Simulation summary

compound, symmetry, case, experiment, theory, remark, result
SrNi2Ge2 (101), I4/mmm, 7.7 Å film, -, GGA-PBEsol, -, E_surf 1.13 J m⁻²
Mo2S3Te, P3m1, "neutral V_S defect (site 2 of 3), 24-atom cell", -, GGA-PBEsol, -, net spin magnetic moment per cell 0.000 Bohr magnetons; largest local spin magnetic moment μ_spin 0.000 Bohr magnetons
RbAu4In2, I4/mcm, "neutral In-on-Au antisite, 28-atom cell", -, PBE+D4, -, "near-Fermi-level density of states (DOS, window half-width ≈ 0.4 eV) 0.359 states/eV per atom"
InAlNSb, P3m1, -, -, PET-OMAD-S (machine-learned potential), -, incompressibility 68 GPa
TiSi3O8, C2/m, -, -, GGA-PBE, -, lattice parameter a 8.632 angstrom; b-axis length 5.560 angstrom; c 4.341 angstrom
W4S7Te, P3m1, "neutral V_S defect (site 3 of 7), 36-atom cell", -, GFN1-xTB (tight binding), doubtful: it relaxed to a cell whose proportions differ from the given one's by over 8%, theoretical largest spacing between adjacent energy levels near the Fermi level 0.221 eV; theoretical electronic gap between occupied and empty levels 0.208 eV
Ge4SiC3, P3m1, -, -, GGA-PBEsol, -, "near-Fermi-level density of states (DOS, window half-width ≈ 0.2 eV) 0.175 states/eV per atom"
TiAl2, -, "(010) film, about 12 Å thick, with Ir for the outermost Al", -, GGA-PBEsol, -, electron work function 4.21 eV
Ba, Fm-3m, "(111) surface, 3.6 Å film", -, LDA, -, E_surf 0.45 J m⁻²
CeSnO4, I41/amd, -, -, GGA-PBE, doubtful, directionally averaged hole effective mass (harmonic mean) 0.946 mₑ
L10 NiPt, P4/mmm, "(110) surface, 5.8 Å film", -, GGA-PBE, -, electron work function 5.27 eV
BeCo, Pm-3m, "As substituting for Be, 1 in 16", -, r²SCAN, -, substitution energy E_sub -0.37 eV
B2 FeRh (110), Pm-3m, 12.8 Å film, -, GGA-PBE, -, total magnetic moment per atom 2.15 μB/atom
α-BeCl2, Ibam, -, "formation enthalpy = -490 kJ/mol (powder, 298 K, reaction calorimetry)", PBE+D3(BJ), -, E_form -1.48 eV/atom
Na2CrO4, Cmcm, "Cd substituting for Na (4-fold site), 1 in 12", -, r²SCAN, -, theoretical largest spacing between adjacent energy levels near the Fermi level 2.465 eV; theoretical electronic gap between occupied and empty levels 0.353 eV
Mg6CuSb, Amm2, "In_Mg defect (next to 10 Mg and 2 Sb), 4.17% In", -, GGA-PBEsol, -, "near-Fermi-level density of states (DOS, window half-width ≈ 0.4 eV) 0.352 states/eV per atom"